compound	symmetry	system	theory	result	lab value
cubic Li3RuO4	I-43m, No. 217	-	r2SCAN meta-GGA	volume 8.8 Å³/atom	Li3RuO4 (P2/c): volume 8.96 Å³/atom (293 K, diffraction)
tetragonal LaRhN	P42/mmc, No. 131	-	r2SCAN meta-GGA	formation energy -1.01 eV/atom	-
Zr6Co23	Fm-3m	-	r2SCAN meta-GGA	computed band gap 0.00 eV	-
orthorhombic NaAlGeO4	Pmc21, No. 26	-	r2SCAN meta-GGA	density 4.79 g/cm³; energy above competing phases 31 meV/atom; cohesive energy 5.25 eV/atom	-
orthorhombic Th2Ir3Si5	Ibam, No. 72	-	r2SCAN meta-GGA	magnetic moment 0.00 μB/atom	-
tetragonal Mn4FeIr3	P4/mmm, No. 123	-	r2SCAN meta-GGA	volume 13.5 Å³/atom	-
TlBiF4	P21	-	r2SCAN meta-GGA	formation energy -2.38 eV/atom	-
orthorhombic TbDy2O3Cl3	Cmme, No. 67	-	DFT (PBE)	density 6.83 g/cm³; energy above competing phases 40 meV/atom	-
trigonal ZrSe2 (zirconium(IV) selenide)	P-3m1, No. 164	-	HSE06+D3	magnetic moment 0.00 μB/atom	-
monoclinic MnSnO4	P2/c, No. 13	-	a Pourbaix diagram (r2SCAN+U, with tabulated energies of ions and oxides)	largest share of its atoms other than O and H that dissolve or leave as gas at pH 0 from 1.23 to 1.8 V 50 %; volume of the solids with oxygen that it turns into where it is least stable at pH 0 from 1.23 to 1.8 V, over its own 0.6; largest driving force to decompose in water at pH 0 from 1.23 to 1.8 V 0.16 eV per atom	-
tetragonal RbLaHf2O6	P4/mmm, No. 123	-	PBEsol, harmonic	lowest optical phonon at Γ (negative if imaginary) by PBEsol -68 cm⁻¹; highest phonon at Γ without the LO shift by PBEsol 766 cm⁻¹; lowest phonon among the waves that double the cell (negative if imaginary) by PBEsol -144 cm⁻¹; most imaginary phonon (negative, or 0 if there is none) by PBEsol -144 cm⁻¹; top of the phonon spectrum by PBEsol 841 cm⁻¹	-
monoclinic Li3Mn2BeP3	Cm, No. 8	transition: Curie	r2SCAN+rVV10 fit to orders, Monte Carlo	Curie temperature by the fit to orders 577 K	-
tetragonal Cs3Ca2Cl7	I4/mmm, No. 139	-	r2SCAN meta-GGA	formation energy -2.56 eV/atom	-
tetragonal KBa2VS5	I4/mcm, No. 140	-	DFT (PBE)	density 3.43 g/cm³; energy above competing phases 51 meV/atom; cohesive energy 4.33 eV/atom	-
PtSnI6	R3	-	r2SCAN+rVV10	magnetic moment 0.00 μB/atom	-
PaIr2Ga	Pnma	-	r2SCAN meta-GGA	formation energy -0.74 eV/atom	-
rhombohedral TmPd4In3	R-3m, No. 166	-	DFT (PBE)	volume 18.6 Å³/atom	-
hexagonal Ti2NbB6	P6/mmm, No. 191	-	r2SCAN meta-GGA	density 5.34 g/cm³; energy above competing phases -5 meV/atom; cohesive energy 6.89 eV/atom; states at Fermi level 0.22 per eV per atom	-
LaVO4	I41/a	-	DFT (PBE)	volume 13.7 Å³/atom	LaVO4 (P21/c): volume 13.91 Å³/atom (diffraction)
monoclinic Na2Ni2TiO5	Cm, No. 8	-	r2SCAN+U	formation energy -2.02 eV/atom	-
Cd2AsBr2	P21/c	-	r2SCAN+rVV10	density 5.58 g/cm³; energy above competing phases 11 meV/atom; cohesive energy 2.42 eV/atom	-
hexagonal Y2NbBe4S	P-6m2, No. 187	-	r2SCAN meta-GGA	bulk modulus 101 GPa	-
ScAlO3	R3c	-	HSE06 hybrid DFT	computed band gap 6.65 eV	-
rhombohedral Cs5Lu3Cr2S10	R-3m, No. 166	-	r2SCAN+rVV10	volume 25.4 Å³/atom	-